First-principles data

DFT-r2SCAN run on Zr₆FeGaSn (P6̄), -2% biaxial strain in the (0001) plane finished: mean atomic volume = 20.3 Å^3/atom
DFT-HSE06 run on Hf₃Mn₂Ag (P4/mmm), at 10 GPa finished: mean atomic volume = 16.2 Å^3/atom
DFT-PBEsol run on Fe₇InCN (P4₂/mmc) finished: mean atomic volume = 10.5 Å^3/atom
AM05 run on LaC₂ (Fm3̄m) finished: mean atomic volume = 17.1 Å^3/atom; vs experimental value: LaC2 (I4/mmm): volume = 16.95 Å³/atom (diffraction)
optPBE-vdW run on ZrTa₅Si₄ (P4/m) finished: mean atomic volume = 16.4 Å^3/atom
r2SCAN+rVV10 run on TiSiC₂ (Pmm2) finished: mean atomic volume = 11.2 Å^3/atom
MACE-MPA-0 (machine-learned potential) run on gamma TiAl, +0.5% uniaxial strain along [001] finished: mean atomic volume = 16.2 Å^3/atom
optPBE-vdW run on Nb₃GeO₆ (P6₃22), +1.6% biaxial strain in the (0001) plane finished: mean atomic volume = 13.8 Å^3/atom